{"formula": "Ga1 Ni2", "sg": "P63/mmc, hexagonal", "xc": "r2SCAN", "calculated E_g [eV]": 0.00}
{"formula": "Ce2 Ni7 P4", "sg": "Pmn21, orthorhombic", "xc": "r2SCAN", "cell volume per atom [Å³/atom]": 13.6, "measured": "volume 13.95 Å³/atom (293 K, diffraction)"}
{"formula": "Cl3 In1 Tl2", "sg": "Cmcm, orthorhombic", "xc": "r²SCAN+rVV10", "distance to the convex hull [meV/atom]": 48, "crystal binding energy relative to isolated atoms [eV/atom]": 2.99, "D_calc [g cm⁻³]": 5.74, "E_form (SOC) [eV/atom]": -1.051}
{"formula": "beta-HfNBr", "xc": "r²SCAN+rVV10", "B/G": 2.13, "longitudinal acoustic velocity [km/s]": 3.38, "transverse sound velocity [km/s]": 1.82, "average elastic wave velocity v_m [km/s]": 2.03, "T_Debye [K]": 229, "minimal lattice thermal conductivity (k_min) [W/mK]": 0.56}